Calculated properties

With HSE06, we obtain for Rb2MoF6 [No. 164] (remark: doubtful: the cells may be in different spin or electronic states, so their differences needn't come from the stated change) a computed bandgap of 1.85 eV.
Calculations on Fe2PdNi5 [Pbam] (-1% biaxial strain in the (001) plane) with PBEsol yield a cell length a of 4.992 angstrom, a b of 9.970 angstrom, a lattice parameter c of 3.576 angstrom, a crystal density of 9.545 g/cc, a ⟨d_NN⟩ of 2.435 angstrom and a d_min(Fe–first shell) of 2.409 angstrom.
Calculations on BaSrAs2O6 [Cm] with LDA yield a conduction-band effective mass of 0.37 m_e.
With LDA (VWN), we obtain for Ru4NiAl5 [No. 12] a DOS near E_F (about ±0.2 eV) of 0.534 states/eV per atom.
With r2SCAN, we obtain for Sc2C [P-3m1] (-0.75% biaxial strain in the (0001) plane) a mean atomic volume of 17.8 Å³ per atom.
With v2-sregTM, we obtain for KBa2PtO6 [No. 123] (remark: doubtful) a DOS near E_F (about ±0.2 eV) of 1.149 states/eV per atom.
With r2SCAN, we obtain for ScTi5Fe4Cu2 [No. 139] (remark: doubtful: the average over energy may be far from the value at the Fermi level itself, and can even change the other way) a DOS near E_F (about ±0.4 eV) of 0.659 states/eV per atom.
Calculations on Ta2Co2Al [No. 127] (biaxially strained by +1.5% in the (001) plane) with MS-B86bl yield a mean in-plane stress (negative in compression) of 3.607 GPa.
With PET-OMat-S (machine-learned potential), we obtain for BaCu2P2 [I4/mmm] (remark: without LO-TO splitting) a top zone-centre optical mode of 268 cm⁻¹.
With AM05, we obtain for NaCl-type indium monotelluride ([111] axis strained uniaxially by -1.2%) a DOS near E_F (about ±0.2 eV) of 0.470 states/eV per atom, a Fermi-surface average of v_F of 9.845 10⁵ m/s, an E_strained − E_unstrained of 0.457 meV/atom and an applied uniaxial stress (σ > 0 for tension) of -0.450 GPa.
With PBEsol, we obtain for Ba2SrTi3O9 [Cm] (+3% shear strain between [001] and [100]) a computed bandgap of 2.09 eV.
With LDA, we obtain for U4Ir4TlIn [No. 83] a net magnetization of 0.16 Bohr magnetons per atom.
With GAM, we obtain for Ti2GaC [No. 160] (+2% axial strain along [1-100] at fixed cross-section) a DOS near E_F (about ±0.2 eV) of 0.322 states/eV per atom and a Fermi-surface average of v_F of 4.497 10⁵ m/s.
With HSE06, we obtain for MoZrW2C4 [P2/m] a mean atomic volume of 10.7 Å³ per atom.
With r²SCAN+rVV10, we obtain for Co2MnNi6 [No. 12] a computed bandgap of 0.00 eV.
With AM05, we obtain for β-niobium subcarbide [No. 162] a DOS near E_F (about ±0.2 eV) of 0.443 states/eV per atom.
With vdW-DF-C09, we obtain for Si6C5Sn [No. 156] (at 1 GPa) a computed bandgap of 0.00 eV.
With PBEsol+DMFT, we obtain for Ti4SnC2Se [P-6m2] a largest long-lived d-shell local moment in the paramagnetic state of 0.099 μ_B, an instantaneous d-shell moment (maximum over sites) of 1.575 μ_B and an effective mass enhancement of 1.120.
With r2SCAN, we obtain for Cd4HgS5 [R-3m] (on the lattice of Pb4HgS5) a ⟨d_NN⟩ of 2.931 angstrom and an average distance from the Cd site to its 6 nearest neighbors of 2.930 angstrom.
With HSE06, we obtain for Sc4CoNi3Ga8 [No. 8] a heat of formation of -0.65 eV/atom.
Calculations on Mg4MnSTe4 [No. 82] with r2SCAN (remark: doubtful) yield a hole effective mass m_h* harmonically averaged over directions of 0.611 m_e.
Calculations on Ir2HgGa [No. 225] with vdW-DF-cx yield a heat of formation of 0.06 eV/atom.
Calculations on MnPtRh2 [No. 123] (at 2.5 GPa) with PBEsol yield a DOS near E_F (about ±0.2 eV) of 1.189 states/eV per atom, a Fermi-surface average of v_F of 3.357 10⁵ m/s, a spin polarization P close to the Fermi level of 58.63 % and a maximum spin magnetic moment on a single atom of 3.069 μ_B.
With LDA, we obtain for SrPb2SnTe3S [No. 6] (same cell size and shape as CaPb2SnTe3S) (remark: doubtful) a hole effective mass m_h* harmonically averaged over directions of 0.121 m_e.
Calculations on Hf2IrPdSi2 [P21/c] with r2SCAN yield a cell length a of 7.750 angstrom, a b of 7.510 angstrom, a lattice parameter c of 6.529 angstrom, a crystal density of 12.44 g/cc, a ⟨d_NN⟩ of 2.544 angstrom and a lattice parameter β (conventional cell) of 90.05 deg.
With PET-OMat-S (machine-learned potential), we obtain for Y2IrNi3 [No. 166] a bulk modulus B_0 of 133 GPa.
With HSE06, we obtain for MnNi7 [No. 229] a net magnetization of 1.35 Bohr magnetons per atom.
Calculations on CaHfN2 [Imma] (P-1 order) with PET-OMat-S (machine-learned potential) yield an isotropic aggregate V_S of 4.086 km s⁻¹ and an elastic Debye temperature θ_D of 571.6 K.
Calculations on FePS4 [No. 12] with rev-vdW-DF2 yield a DOS near E_F (about ±0.2 eV) of 0.343 states/eV per atom, a spin polarization P close to the Fermi level of -87.24 % and a maximum spin magnetic moment on a single atom of 0.968 μ_B.
Calculations on ordered Si0.5Ge2.5N4 [No. 6] (under +5.4% shear between [001] and [010]) with HSE06 yield a computed bandgap of 4.20 eV.
With rVV10, we obtain for C2H6N4Se2 [P21/c] (remark: without LO-TO splitting) a top zone-centre optical mode of 3266 cm⁻¹.
Calculations on BaMg2Si2O7 [No. 15] with r2SCAN yield a mean atomic volume of 13.2 Å³ per atom. Experimentally, it has a volume of 13.19 Å³/atom (diffraction).